Calculations on the (101̄0) surface plane of ordered Ba₀.₅Sr₀.₅ (P3̄m1) (3.7 Å thick film) with r²SCAN+SOC yield a work function φ of 2.4 eV.
Calculations on CaCo2BP (I4mm) with SevenNet-l3i5 (machine-learned potential) yield a formation energy of -0.7 eV atom⁻¹.
Calculations on W3SiO8 (Immm) with PET-OMAD-S (machine-learned potential) yield a ΘD (elastic) of 464.6 K.
Calculations on the (101̄0) surface plane of AgIn (P6/mmm) (13.1 Å thick film) with r²SCAN+SOC yield a work function φ of 4.1 eV.
With PET-MAD-S 1.6 (machine-learned potential), we obtain for the (010) surface plane of Ag₂SbS₃ (Imm2) (11.8 Å thick film) (remark: doubtful: the cells may differ in a second way, such as a distortion that only some of them made, so their differences needn't come from the stated change) a surface energy σ of 0.2 J m-2.
Calculations on the (001) surface plane of ordered Zr₀.₅Ti₀.₅N (I4₁/amd) (4.4 Å thick film) with SCAN+rVV10 yield a mean density of states in a window of roughly ±0.2 eV centred on EF of 0.543 states/eV per atom.
With HSE06, we obtain for Se_Te (site 1 of 2) in Y₄SiGeTe₂ (P2/m) (1/8 substitution) a substitution energy E_sub of -0.6 eV.
With N12-SX, we obtain for Rb2Al2Se3S (Pm) a calculated E_gap of 3.7 eV.
With PBEsol, we obtain for Bi_Ga in NaCl-type gallium(II) telluride (1/27 substitution) (remark: doubtful) a mean density of states in a window of roughly ±0.4 eV centred on EF of 0.462 states/eV per atom.
Calculations on Cd₂MgZnO₄ (P1) with mBJ yield an effective mass of electrons of 0.35 m_0.
Calculations on Zr3TiFe4H4 (Fmm2) with r2SCAN (remark: doubtful) yield a spin polarization near the Fermi level of 7.79 %, a maximum spin magnetic moment on a single atom of 1.724 Bohr magnetons, an isotropic Poisson ratio (VRH) of 0.261, a vL (polycrystal) of 5.650 km/s, a transverse elastic wave velocity in the polycrystal of 3.213 km/s and a ΘD (elastic) of 474.2 K.
With HSE06, we obtain for neutral V_Si (site 2 of 3) in Ta₄MoSi₃C₈ (P3m1) (supercell of 48 atoms) a mean density of states in a window of roughly ±0.4 eV centred on EF of 0.287 states/eV per atom.
Calculations on the (110) surface of Co2AgAl3 (P4/mmm) (6.0 Å film) with HSE06 (remark: doubtful: it includes the strain energy of another functional's geometry) yield a surface energy σ of 2.0 J m-2.
With r2SCAN, we obtain for Sn₄Hg₂Se₃Te₃ (Pm) a formation energy of -0.3 eV atom⁻¹.
With MN15-L, we obtain for KBaHgBi (F4̄3m) a calculated E_gap of 0.7 eV.
With r2SCAN, we obtain for a (010) slab of NbW (around 11 Å thick, {100} surface in the parent cubic setting, substitutional Ta on the outermost W sites) a work function φ of 3.9 eV.
With PBEsol, we obtain for neutral Si_Ni in TiNiSi₄ (C2/m) (supercell of 36 atoms) a mean density of states in a window of roughly ±0.4 eV centred on EF of 0.418 states/eV per atom.
With LAK, we obtain for Tl₄C₂SeS₅ (C2) (remark: doubtful: it includes the strain energy of another functional's geometry) a formation energy of -0.2 eV atom⁻¹.
Calculations on the (100) surface plane of ordered CdSe₀.₂Te₀.₈ (I4̄m2) (6.8 Å thick film) with HSE03 yield a calculated direct band gap of 1.901 eV. Experimentally, bulk CdSe0.2Te0.8 (alloy, F-43m) has a band gap of 1.43 eV (photoluminescence).
Calculations on the (110) surface plane of Sc₃BC₃ (P4/mmm) (4.7 Å thick film) with LDA yield a work function φ of 3.9 eV.
Calculations on the (112̄0) surface plane of ordered Ba₀.₅Sr₀.₂₅Ca₀.₂₅ (R3m) (8.3 Å thick film) with r²SCAN+SOC yield a work function φ of 2.4 eV.
With HSE06, we obtain for the (100) surface of Ti2CuH2 (I4/mmm) (7.8 Å film) (remark: doubtful: it includes the strain energy of another functional's geometry) a surface energy σ of 1.9 J m-2.
With HSE06, we obtain for Cs₂CdNiF₆ (Fm3̄m) (remark: not the ground state) a calculated largest Eg near the Fermi energy of 5.536 eV, a calculated energy of the lowest unoccupied state relative to the highest occupied state of 5.536 eV and a maximum spin magnetic moment on a single atom of 1.813 Bohr magnetons.
With r2SCAN, we obtain for ordered ScSe₀.₈S₀.₂ (Immm) a calculated E_gap of 0.0 eV.
Calculations on a 2D sheet of PbSnS₂ (P2₁/c) (3 ML) with HSE06 yield a calculated direct band gap of 1.875 eV.
Calculations on TiRu₄Al₃ (I4/mmm) with r2SCAN yield a mean density of states in a window of roughly ±0.4 eV centred on EF of 0.652 states/eV per atom.
Calculations on the (010) surface plane of Pb₅SSe₂Te₂ (C2/m) (4.4 Å thick film) with HSEsol yield an electron affinity χ of 3.2 eV.
With r2SCAN, we obtain for the (100) surface plane of RbAgO₂ (C2/c) (6.5 Å thick film) an ionisation energy of 3.2 eV.
Calculations on As_S (next to 3 Mo) in TaMoSSe₃ (P3m1) (1/6 substitution) with r²SCAN+D3(BJ) yield a substitution energy E_sub of 1.8 eV.
With r2SCAN, we obtain for Fe_Cu in MnCuGa (P6₃/mmc) (1/12 substitution) (remark: doubtful: it includes the strain energy of another functional's geometry) a substitution energy E_sub of 0.4 eV.
Calculations on neutral Cu_Al (next to 10 Al, 1 Cu and 1 Mo) in MoCuAl₁₀ (P1̄) (vs. pure elements, 36 atoms/cell) with PBEsol yield an E_form of -0.4 eV.
Calculations on AuGaBrI₃ (P1) with TASK yield an effective mass of electrons of 1.18 m_0.